tetragonal SeSiZr (space group P4/nmm, tetragonal) by DFT (r2SCAN) -> theoretical electronic band gap 0.00 eV
Co3NiSi4 (space group R3) by DFT-PBEsol -> theoretical electronic band gap 0.00 eV
4H-CdI2 by HSE06@PBE -> theoretical electronic band gap 2.99 eV; vs measured: band gap = 3.47 eV (an indirect gap, at an unstated temperature, from the absorption edge)
orthorhombic Cd2PbS3 (space group Imm2, orthorhombic) by DFT-PBE -> theoretical electronic band gap 1.73 eV
orthorhombic MoP3TaW (space group Amm2, orthorhombic) by DFT-PBE -> theoretical electronic band gap 0.00 eV
rhombohedral MoS2, free-standing 2D crystal, 1-layer-thick film by GLLB-SC -> theoretical electronic band gap 2.43 eV
face-centered cubic Pt by rev-vdW-DF2 -> theoretical electronic band gap 0.00 eV; vs measured: band gap = 0 eV (a metal, no gap)
monoclinic Al2In2Se3Te3 (space group Pm, monoclinic), free-standing 2D crystal, 1-layer-thick film by PBE+D3(BJ) -> theoretical electronic band gap 0.00 eV
orthorhombic AlCl2CrO2 (space group Pmm2, orthorhombic) by hybrid DFT (HSE06) -> theoretical electronic band gap 3.61 eV
monoclinic Bi2Ge2Te5 (space group Cm, monoclinic) by hybrid DFT (HSE06) (remark: doubtful: the step to a band edge, which was taken from another method's bands, may not hold here) -> theoretical electronic band gap 0.43 eV
cubic Cu4Sc3Y (space group Im-3m, cubic) by DFT-PBE -> theoretical electronic band gap 0.00 eV
monoclinic ordered GeSe0.5Te0.5 (space group Cm, monoclinic), (010)-oriented surface, film thickness 6.1 Å by DFT-PBEsol -> theoretical electronic band gap 0.47 eV
Al3Co, (111)-oriented slab, roughly 11 angstroms thick by DFT (LDA) -> theoretical electronic band gap 0.00 eV
orthorhombic NbPSe (space group Immm, orthorhombic) by DFT-PBEsol -> theoretical electronic band gap 0.00 eV
tetragonal O6Pb2TiZr (space group P4mm, tetragonal) by DFT (LDA) -> theoretical electronic band gap 2.32 eV
monoclinic Ga2O3, (100)-oriented surface, film thickness 6.0 Å by vdW-DF2 -> theoretical electronic band gap 2.11 eV; vs measured: bulk Ga2O3 (β, C2/m): optical gap = 4.7 eV (single crystal, (100) face, UV transmission)
monoclinic AlNbO4 (space group C2/m), (100) surface, 11.7 Å film by DFT-PBE -> theoretical electronic band gap 3.32 eV
wurtzite AlP (space group P6_3mc, hexagonal), (10-10)-oriented surface, film thickness 16.7 Å by HSE06@PBE -> theoretical electronic band gap 2.56 eV; vs measured: bulk AlP (F-43m): band gap = 2.5 eV (4 K, excitonic edge of the indirect gap)
tetragonal Bi2O2S (space group I4/mmm, tetragonal), (101)-oriented surface, film thickness 10.9 Å by PBE+D3(BJ) -> theoretical electronic band gap 1.70 eV
orthorhombic CaO3Se (space group Pnma, orthorhombic), (110)-oriented surface, film thickness 7.8 Å by HSE06@PBE -> theoretical electronic band gap 5.57 eV
beta-tin Si (space group I4_1/amd, tetragonal), (001)-oriented surface, film thickness 12.4 Å by DFT-PBEsol -> theoretical electronic band gap 0.00 eV; vs measured: bulk Si (phase not stated): band gap = 1.12 eV (near room temperature)
trigonal Ba2O9Sn3Sr (space group P-3m1, trigonal) by AM05 -> theoretical electronic band gap 0.59 eV
SC16 AsGa, (001)-oriented surface, film thickness 3.5 Å by DFT-PBE -> theoretical electronic band gap 1.70 eV; vs measured: bulk AsGa (F-43m): band gap = 1.42 eV (300 K, bulk)
tetragonal Hf2O8SiSn (space group I-4m2, tetragonal) by hybrid DFT (HSE06) -> theoretical electronic band gap 5.31 eV
trigonal Li2N2Zr (space group P-3m1, trigonal), (10-11)-oriented surface, film thickness 10.0 Å by revPBE -> theoretical electronic band gap 1.33 eV
ClKO3, (010)-oriented slab, roughly 8 angstroms thick by HSE06@PBE -> theoretical electronic band gap 6.78 eV
hexagonal PRuSc (space group P-62m, hexagonal) by WC -> theoretical electronic band gap 0.00 eV
monoclinic NaNiSe2 (space group C2/c, monoclinic), (001)-oriented surface, film thickness 7.3 Å by DFT-PBE -> theoretical electronic band gap 0.00 eV
rock-salt LaSe by PBE+SOC -> theoretical electronic band gap 0.00 eV; vs measured: band gap = 0 eV (NaCl type, a metal, no gap)
Ca6AuMg (space group C2/m), (010) surface, 8.7 Å film by DFT-PBE -> theoretical electronic band gap 0.00 eV
monoclinic ordered GaP0.4As0.6 (space group Cm, monoclinic), (010)-oriented surface, film thickness 5.9 Å by DFT-PBEsol -> theoretical electronic band gap 0.19 eV; vs measured: bulk GaP0.4As0.6 (alloy, F-43m): band gap = 1.91 eV (300 K)
scheelite O4SrW, (001)-oriented surface, film thickness 8.9 Å by DFT-PBEsol -> theoretical electronic band gap 4.41 eV